Calculated properties

Compound & Symmetry & Case & Theory & Result & measured \\
\hline
orthorhombic CaBeO2 & Cmcm & - & DFT (r2SCAN) & average volume per atom 13.8 Å³ per atom & - \\
triclinic Co9Ti3Si16B2O50 & P1 & - & r²SCAN+U+rVV10 & formation energy from the elements -2.55 eV/atom & - \\
monoclinic Mg15Zn4O19 & C2/m & - & hybrid DFT (HSE06) & theoretical Eg 4.94 eV & - \\
rhombohedral TlYTeSe & R3m & - & r²SCAN+rVV10 & D_calc 6.62 g/cm^3; energy relative to competing phases 11 meV per atom; cohesive energy per atom 4.38 eV/atom & - \\
hexagonal Ta2MnCo3 & P6_3/mmc & - & DFT (r2SCAN) & formation energy from the elements -0.13 eV/atom & - \\
orthorhombic InGa2AlO6 & Pna2_1 & - & r²SCAN+rVV10 & bulk modulus K 190 GPa & - \\
beta-C2S & - & - & DFT (r2SCAN) & hydrogenic donor binding energy 80.15 meV; aB* of a hydrogen-like donor 7.7 Å; static dielectric constant for point-charge screening 12.0 & - \\
monoclinic magnesium pyroarsenate & P2_1/c & neutral v_O defect, μ_O at the O-rich limit & DFT (r2SCAN) & defect formation enthalpy ΔHf 2.03 eV & - \\
tetragonal Ru3IrGa3Si2 & I4mm & - & DFT (r2SCAN) & bulk modulus K 218 GPa & - \\
tetragonal germanium(IV) sulfide & I-42d & - & DFT (r2SCAN) & average volume per atom 24.2 Å³ per atom & volume 22.88 Å³/atom (diffraction) \\
Sc6GeN5 & P4mm & no spin & DFT (r2SCAN) & D_calc 4.25 g/cm^3; cohesive energy per atom 6.10 eV/atom; DOS(EF) 0.289 per eV per atom & - \\
InF & Cmcm & - & optB86b-vdW & average volume per atom 21.3 Å³ per atom & - \\
orthorhombic B4As3P (010) & Pmn2_1 & - & DFT (r2SCAN) & γ_surf 1.28 J m⁻² & - \\
tetragonal Ag8PbMg25In6Te40 & P-4 & - & r²SCAN+rVV10 & magnetic moment per atom 0.00 μ_B/atom & - \\
hexagonal PdAl2O4H & P6_3/mmc & face: (0 0 1) & DFT (r2SCAN) & average surface energy γ_avg of the Wulff particle 1.01 J m⁻²; surface area fraction of the dominant form on the equilibrium crystal shape 51 %; flatness of the minimum-surface-energy crystal shape 1.88; particle elongation (Gibbs–Wulff construction) 1; Wadell sphericity of the Wulff polyhedron 0.79; energy of formation for a particle 5 nanometres in size -2.256 eV/atom & - \\
tetragonal BiAsO3 & I4_1md & - & hybrid DFT (HSE06) & theoretical Eg (direct) 3.70 eV & - \\